Calculated properties

- antiperovskite Sr3SnO, (001) biaxial strain, ε_∥ = +2.4%, ε_⊥ = 0: LDA lowest optical-branch frequency at the BZ center (negative for an imaginary mode) 76.27 1/cm
- CdIn2SnN4 [I-42m], on the lattice of CdIn2GeN4: TASK theoretical smallest valence-to-conduction band gap at the same k-point 0.416 eV
- CaCdCu4 [F-43m]: MS2 DOS within ~0.2 eV of E_F 0.569 states/eV per atom
- orthorhombic perovskite yttrium indate, +0.75% [001]/[010] shear strain: r2SCAN (remark: without LO-TO splitting) highest optical phonon frequency at Γ 630 1/cm [lab value: unstrained YInO3 (P63cm): highest zone-centre phonon = 611 cm⁻¹ (powder, 295 K, Raman)]
- BaPbI [R-3m], +2% uniaxial strain along [11-20]: HSE06+D3(BJ) theoretical band gap E_g 0.00 eV
- Ag2CdPbS4 [I-42m]: PET-MAD-S 1.6+D3(BJ) (machine-learned potential) c44 16.20 GPa, Hill-averaged Poisson ratio 0.407, longitudinal wave velocity of the polycrystalline aggregate 3.556 km/s, polycrystalline transverse sound velocity 1.405 km/s, elastic Debye temperature θ_D 162.2 K
- scandium trialuminide [R-3m]: PET-OMAD-S (machine-learned potential) c44 60.45 GPa, Hill-averaged Poisson ratio 0.199, longitudinal wave velocity of the polycrystalline aggregate 7.312 km/s, polycrystalline transverse sound velocity 4.484 km/s, elastic Debye temperature θ_D 574.6 K [lab value: ScAl3 (Pm-3m): Poisson's ratio = 0.201]
- Ti2WIn [P4/mmm]: HSE06 (remark: without LO-TO splitting) highest optical phonon frequency at Γ 302 1/cm